Task: estimate the MS2 result for InAlO₃ [#221] (with the lattice vectors of YAlO₃).
Answer: average DOS within approximately ±0.2 eV of the Fermi level 0.209 states/eV per atom

Q: What does LAK give for Hf₂Zr₂C₃N [#160]?
A: The average DOS within approximately ±0.2 eV of the Fermi level is 0.144 states/eV per atom.

Q: What does DFT-PBEsol give for SrSbP [#129] ((001)-plane biaxial strain: +0.8%) (remark: doubtful: the k-mesh, or the interpolation on it, may be too coarse)?
A: The average DOS within approximately ±0.2 eV of the Fermi level is 0.097 states/eV per atom.

Task: estimate the DFT-PBE result for α-iron.
Answer: average DOS within approximately ±0.2 eV of the Fermi level 0.925 states/eV per atom, Fermi velocity averaged over the Fermi surface 4.212 10⁵ m/s, spin polarization near the Fermi level 45.84 % and highest spin magnetic moment among all atomic sites 2.132 μB
Experimentally, it has an ordered moment of 2.2 μB (for Fe, by neutron scattering).

Task: estimate the DFT-PBEsol result for Hf₂Zr₃Pb [#187].
Answer: average DOS within approximately ±0.2 eV of the Fermi level 0.760 states/eV per atom

Task: estimate the DFT-PBE result for Co₂CS [#31] (with the lattice vectors of Co₂CSe).
Answer: average DOS within approximately ±0.2 eV of the Fermi level 0.796 states/eV per atom

Task: estimate the DFT-PBEsol result for zirconium dihydride (ZrH₂) [#139] (with the lattice vectors of TiH₂).
Answer: average DOS within approximately ±0.2 eV of the Fermi level 0.236 states/eV per atom

Q: What does DFT-PBEsol give for Ru2O3 [R-3c]?
A: The average DOS within approximately ±0.2 eV of the Fermi level is 0.661 states/eV per atom.